DFT results

## Nd2RuOs3B4 (space group C2)
PBE results
bulk modulus: 190 GPa

## protactinium iron antimonide Pa₂FeSb₄ (space group P4̄m2)
r²SCAN+rVV10 results
largest atomic moment: 2.07 μB
magnetisation: 0.00 T
size of the spin polarisation at Fermi level: 0.0 %
lead of parallel spins over the best other order: -19.9 meV per magnetic atom

## VFeBe4 (space group P-3m1)
HSE06 results
calculated band gap: 0.00 eV

## sodium magnesium arsenide NaMg₄As₃ (space group R3̄m)
PBE results
volume: 23.7 Å³/atom

## iodine pentoxide (space group P2₁/c)
diffusion Monte Carlo on cohesion (with LDA's fixed nodes) results
cohesive energy by diffusion Monte Carlo: 2.41 eV per atom

## cesium molybdenum sulfide CsMo₃S₃ (space group P6₃/m)
r²SCAN+rVV10 results
volume: 23.4 Å³/atom

## lutetium ruthenium germanide LuRuGe (space group P6̄2m)
r2SCAN results
calculated band gap: 0.00 eV

## yttrium metaborate (space group P2₁)
HSE06 results
calculated band gap: 7.00 eV

## ordered Rb₀.₅Li₀.₅F (space group Fd3̄m)
PBE results
energy of formation: -2.66 eV/atom

## strontium palladium arsenide SrPd₂As₂ (space group I4/mmm)
r2SCAN results
shear modulus: 38 GPa
Young's modulus: 99 GPa

## TmMn6Fe6 (space group Cm)
r2SCAN results
energy of formation: 0.03 eV/atom

## LaMnO3 (space group Pnma)
r²SCAN+U results
volume: 12.1 Å³/atom
expt.: volume 12.12 Å³/atom (diffraction)

## Tl₂PbSb₂O₅ (space group Cm), NSP calculation
vdW-DF-cx results
density: 7.91 g/cm³

## lutetium manganese silicide LuMnSi₂ (space group Cmcm)
r2SCAN results
density: 7.41 g/cm³
energy above competing phases: 7 meV/atom
cohesive energy: 4.81 eV/atom
states at Fermi level: 0.27 per eV per atom

## Au-Tl compound AuTl₂ (space group I4/mcm)
r2SCAN results
density: 13.11 g/cm³
energy above competing phases: 21 meV/atom
cohesive energy: 2.57 eV/atom
states at Fermi level: 0.34 per eV per atom

## sodium copper oxide Na₃CuO₂ (space group Ibam), NSP calculation
PBE results
volume: 14.2 Å³/atom

## Pt-Ag-Pb compound PtAgPb (space group Cmcm)
r2SCAN results
density: 14.08 g/cm³
cohesive energy: 3.90 eV/atom
states at Fermi level: 0.31 per eV per atom

## manganese orthosilicate (space group Fd3̄m), double counting: following, kelvin: 600
PBEsol+DMFT at 600 K results
magnetic ions' share of the states at the poorer edge of the gap by DMFT, taken as 0 if there is no gap or a wide band sets it: 0.0 %
mean lasting moment of the Mn atoms by DMFT: 4.8 μB

## Ca2LaOsO6 (space group Pc)
r2SCAN results
largest atomic moment: 1.38 μB
magnetisation: 0.00 T
lead of parallel spins over the best other order: -18.5 meV per magnetic atom

## K₄MgTe₃O₁₂ (space group R3̄m)
HSE06 results
calculated band gap: 3.62 eV

## beryllium fluoride (space group I4̄2d)
PBE results
energy of formation: -3.25 eV/atom
expt.: BeF2 (P3121): formation enthalpy -1027 kJ/mol (298 K, Kubaschewski thermochemical tables)

## ThNiSi (space group P63/mmc), no spin
r2SCAN results
energy of formation: -0.81 eV/atom

## MgMnSi₂N₄ (space group Pc)
PBE results
net moment: 0.00 μB/atom

## cesium manganese fluoride Cs₃MnF₇ (space group P4/mbm)
r2SCAN results
energy of formation: -3.00 eV/atom

## K-Au-Sn compound K₄Au₅Sn (space group C2/m)
r2SCAN results
volume: 28.2 Å³/atom

## cesium lithium tungstate (space group Cm)
HSE06 results
calculated least direct gap: 6.25 eV

## NbSb (space group Cmcm)
r2SCAN results
volume: 23.1 Å³/atom

## Zn3FeN3 (space group Pm)
r2SCAN results
density: 6.01 g/cm³
energy above competing phases: 42 meV/atom
cohesive energy: 3.37 eV/atom

## potassium chromium oxide K₂CrO₃ (space group Cmcm)
r2SCAN results
density: 2.76 g/cm³
cohesive energy: 4.30 eV/atom

## Ta-Os-Ir compound TaOs₆Ir₃ (space group P2₁/m)
r2SCAN results
calculated band gap: 0.00 eV

## thallium mercury tin telluride Tl₂HgSnTe₄ (space group C222)
r²SCAN+rVV10 results
net moment: 0.00 μB/atom

## Na₄AuTeO₆ (space group C2/m)
r2SCAN results
volume: 12.6 Å³/atom